Crystal & Space group & Case & Functional & Remark & Result & experiment \\
\hline
NaLiTeO$_{4}$ & I$\bar{4}$ & ε_[110] = +2.4%, uniaxial & HSE06 & doubtful: two programs disagree under PBEsol & lattice constant c 7.938 Å & - \\
MgRh2NiC & P4/mmm & - & r2SCAN & - & lowest optical phonon at the zone centre (negative if imaginary) 90.61 cm⁻¹ & - \\
Y$_{2}$CoRu$_{3}$P$_{4}$ & C222 & - & PET-OMat-S (machine-learned potential) & without LO-TO splitting & top optical phonon 406 cm-1 & - \\
Ta$_{3}$In & P4/mmm & +2.4% equibiaxial strain in (100), other strain components zero & PBEsol & without LO-TO splitting & top optical phonon 172 cm-1 & - \\
Ge7C & Pmm2 & - & SCAN & - & density of states within about 0.2 eV of the Fermi level 0.055 states/eV per atom & - \\
MgSe & P4$_{2}$/mnm & -0.8% (100) biaxial strain & PBEsol & - & energy relative to the unstrained cell 0.143 meV/atom; mean in-plane stress, positive in tension -0.130 GPa & - \\
In3BN3P & P3m1 & - & TM & - & volume 14.8 Å³/atom & - \\
Ta$_{2}$Se$_{3}$ & P2$_{1}$/m & +2.4% equibiaxial strain in (100), other strain components zero & MACE-MPA-0 (machine-learned potential) & - & lowest optical phonon at the zone centre (negative if imaginary) 58.47 cm⁻¹ & - \\
SnFBr & C2/m & pressure: 2 GPa & DD-PBE0 & - & calculated smallest direct gap 3.105 eV & - \\
Mo2Ru & I4/mmm & - & PBEsol & - & density of states within about 0.2 eV of the Fermi level 1.232 states/eV per atom; mean Fermi velocity 4.180 10⁵ m/s; shear modulus (Hill average) 72.98 GPa; Young's modulus (Hill average) 201.7 GPa; elastic constant C11 362.5 GPa; elastic constant C12 262.7 GPa & - \\
Y2C electride & R-3m & - & optPBE-vdW & - & energy of formation -0.42 eV/atom & - \\
hexagonal La2O3 & P-3m1 & -1.5% uniaxial strain along [1-100] & r²SCAN0 & - & volume 16.2 Å³/atom & unstrained La2O3 (Ia-3): volume 18.62 Å³/atom (diffraction) \\
GaSnSb & P$\bar{3}$m1 & - & SevenNet-l3i5 (machine-learned potential) & - & elastic constant C44 7.27 GPa; Poisson's ratio (Hill average) 0.351; Vickers hardness (empirical estimate) 1.522 GPa; longitudinal speed of sound in a polycrystal 2.860 km/s; transverse speed of sound in a polycrystal 1.371 km/s; elastic Debye temperature 144.5 K & - \\
Fe$_{6}$InPb$_{5}$ & Imm2 & - & PET-OMat-S (machine-learned potential) & - & transverse speed of sound in a polycrystal 1.623 km/s; elastic Debye temperature 199.9 K & - \\
Cd$_{4}$ZnTe$_{5}$ & I$\bar{4}$m2 & - & N12 & - & volume 33.3 Å³/atom & - \\
chalcopyrite CdSnAs$_{2}$ & - & ε_[110] = +2%, uniaxial & r²SCAN+D3(BJ) & - & energy relative to the unstrained cell 2.295 meV/atom; uniaxial stress, positive in tension 1.319 GPa & - \\
Ti2GaN & P63/mmc & - & r2SCAN & - & volume 12.9 Å³/atom & - \\
Zr3PtNi2Zn3 & P-62m & - & PBEsol+DMFT & - & largest lasting moment of a d shell in the paramagnet 0.039 μB; largest instantaneous moment of a d shell 1.025 μB; mass enhancement of the quasiparticles 1.049 & - \\
Nb$_{3}$Zn$_{2}$ & I4/mmm & using the Nb$_{3}$Au$_{2}$ cell parameters & r2SCAN & - & mean distance to the nearest neighbour 2.809 Å; mean distance from the Zn site to its 14 nearest neighbours 3.046 Å & - \\
HfNbCS & P$\bar{6}$m2 & - & PET-MAD-S 1.6 (machine-learned potential) & - & energy of formation -1.27 eV/atom & - \\
A15 Ta$_{3}$Au & - & uniaxially strained by +1% along [001], zero transverse strain & HSE12s & - & density of states within about 0.2 eV of the Fermi level 1.123 states/eV per atom; energy relative to the unstrained cell 2.176 meV/atom; uniaxial stress, positive in tension 4.091 GPa & - \\
PbGe$_{2}$ & I4$_{1}$/amd & - & r2SCAN & - & volume 28.7 Å³/atom & - \\
RuPtO4 & Cmmm & +2.4% biaxial strain in the (001) plane, other dimensions held & HSE06 & doubtful: the run may have ended in a false, metastable or unconverged electronic or spin state & lowest optical phonon at the zone centre (negative if imaginary) -1395 cm⁻¹ & - \\
Cu$_{2}$HgSiSe$_{4}$ & I$\bar{4}$2m & - & rev-vdW-DF2 & - & volume 23.3 Å³/atom & - \\